First-principles data

PBE gives the (110) surface of VPtSi (F-43m) (10.3 Å film) (remark: doubtful) a magnetic moment of 0.20 μB/atom.

PBEsol predicts that the (001) surface of cubic CoSe2 (Pa-3) (8.8 Å film) has a magnetic moment of 0.14 μB/atom.

r2SCAN predicts that a (001)-oriented Fe surface (No. 225) (8.5 Å thick layer) has a magnetic moment of 2.77 μB/atom.

PBEsol gives a (11-20)-oriented α-MnTe surface (No. 194) (4.2 Å thick layer) (remark: not the ground state) a magnetic moment of 2.28 μB/atom.

rev-vdW-DF2+U gives a sheet of MnFeCl4 (C2/m) (2 layers) a magnetic moment of 1.50 μB/atom.

PBE gives a (100)-oriented CaMnO3 surface (No. 62) (8.0 Å thick layer) (remark: not the ground state) a magnetic moment of 0.60 μB/atom.

PBE gives a (111)-oriented gamma′-Ni3Ga surface (6.2 Å thick layer) a magnetic moment of 0.22 μB/atom.

PBEsol predicts that the (110) surface of FeNiB2 (Amm2) (6.2 Å film) has a magnetic moment of 0.12 μB/atom.

vdW-DF2 gives the (10-10) surface of MnSb (P63/mmc) (3.4 Å film) a magnetic moment of 1.72 μB/atom.

PBEsol gives a (001)-oriented PtNi2 surface (No. 71) (7.7 Å thick layer) a magnetic moment of 0.60 μB/atom.

LDA gives CrSb2 (No. 58) a magnetic moment of 0.67 μB/atom. In experiments on CrSb2 (I4/mcm), the saturation moment per atom is 0.4 μB (saturation moment).

PBEsol predicts that a (001)-oriented FeMoSi2 surface (No. 4) (4.7 Å thick layer) has a magnetic moment of 0.62 μB/atom.

RPBE predicts that Co2Cu (C2/m) has a magnetic moment of 1.08 μB/atom.

LDA gives Mn2FeSn (Ama2) a magnetic moment of 1.59 μB/atom. In the lab, Mn2FeSn (alloy, P63/mmc) shows a saturation moment per atom of 1.045 μB (5 K, neutron powder diffraction).

HSE06 predicts that a sheet of CdCl2-type CoCl2 (R-3m) (2 layers) has a magnetic moment of 1.00 μB/atom.

PBE predicts that a (100)-oriented SrCoNiAs2 surface (No. 119) (8.1 Å thick layer) has a magnetic moment of 0.08 μB/atom.

PBE predicts that a (010)-oriented MnNiP surface (No. 62) (5.2 Å thick layer) has a magnetic moment of 0.92 μB/atom.

PBE+D2 gives MgMnGe (No. 129) a magnetic moment of 0.65 μB/atom.

r2SCAN predicts that a (110)-oriented MnFe2Co surface (No. 99) (7.9 Å thick layer) has a magnetic moment of 2.60 μB/atom.

PBE predicts that MnBi (No. 194) has a magnetic moment of 1.75 μB/atom. When it is measured, the saturation moment per atom is 1.92 μB (NiAs type, low-temperature phase).

PBE gives a (11-20)-oriented CoAg surface (No. 166) (8.1 Å thick layer) a magnetic moment of 0.88 μB/atom.

PBEsol predicts that a (11-20)-oriented NiFe surface (No. 166) (7.4 Å thick layer) has a magnetic moment of 1.64 μB/atom.

HSE06 predicts that LiCu2F5 (Cmcm) has a magnetic moment of 0.25 μB/atom.

AM05 gives the (100) surface of CoCu (C2/m) (4.0 Å film) a magnetic moment of 0.83 μB/atom.

WC gives a (101)-cut slab of BaMn2P2 (with a thickness of about 7 Å) a magnetic moment of 0.84 μB/atom.

PBE gives Co2PtNi4 (No. 12) a magnetic moment of 0.90 μB/atom.

rev-vdW-DF2 gives Ag2Cr3Se6Te (P-62m) a magnetic moment of 0.16 μB/atom.

PBEsol gives B2 HfCo (No. 221) (remark: doubtful) a magnetic moment of 0.37 μB/atom.

r2SCAN predicts that a (110)-oriented CoCu2 surface (No. 12) (7.1 Å thick layer) has a magnetic moment of 0.63 μB/atom.

HSE06 gives a (11-20)-oriented CdMnS2 surface (No. 160) (6.1 Å thick layer) (remark: not the ground state) a magnetic moment of 1.25 μB/atom.

LDA gives Mn9Ag2IrN3 (No. 164) a magnetic moment of 1.81 μB/atom.

SCAN predicts that CsCrS2 (No. 166) has a magnetic moment of 0.75 μB/atom.